Simulation summary

compound & space group & system & experiment & method & remark & result \\
\hline
α-Al$_{2}$O$_{3}$ & R$\bar{3}$c, No. 167 & H–vacancy complex (H$_\text{i}$–V$_\text{Al}$), charge-state-specific ground-state geometry & - & HSEsol & the spin is unsure; the supercell may bias an open shell's anisotropy; not checked against measurements & algebraically smallest eigenvalue of P$_{ij}$, the elastic dipole tensor, in the 0 charge state (positive if the crystal expands) 0.9 eV; second-largest principal component of the elastic dipole tensor for charge state 0 (positive if the defect expands the lattice) 5.0 eV; largest eigenvalue of the defect force-dipole tensor at charge 0 (positive when the defect expands the lattice) 9.0 eV \\
interstitial H in a non-crystalline In-Ga-Zn mixed oxide (In:Ga:Zn = 1:3:6 by moles of metal) & - & realization no. 5 of the 154-atom cell & - & hybrid DFT (HSE06) & a learned potential made the glass; the activation energy is too high, to judge by measurements & long-range diffusion barrier relative to the most stable site, q = +1 1.30 eV \\
α-cristobalite SiO$_{2}$(101) with 4.9 Q3 silanols (single Si-OH) per nm² & - & reaction B-O-H* + Hf(NMe2)4 → B-O-Hf(NMe2)3* + HNMe2 (next cycle's ligand exchange; following O-H* + BCl3 → O-BCl2* + HCl and then O-BCl2* + H2O → O-BCl(OH)* + HCl and then O-BCl(OH)* + H2O → O-B(OH)2* + HCl; the grafted B is bonded to one O of the surface), surface cell area 1.63 nm² & - & RPBE//r2SCAN+rVV10 & not checked against measurements & pre-reaction adsorption energy, negative when bound -0.21 eV; energy change on going from the separated reactants to the separated products 0.53 eV; reaction energy ΔE, separated reactants → separated products, at the most favorable site found -0.27 eV; E(adsorbed products) − E(separated reactants), before desorption -0.84 eV; desorption energy of the gas-phase product 1.38 eV \\
Pt$_{2}$Al$_{3}$ & P$\bar{3}$m1, No. 164 & - & formation enthalpy = -475 kJ/mol (quoted from the de Boer and Pretorius compilations) & rev-vdW-DF2 & - & formation energy from the elements -1.0 eV per atom \\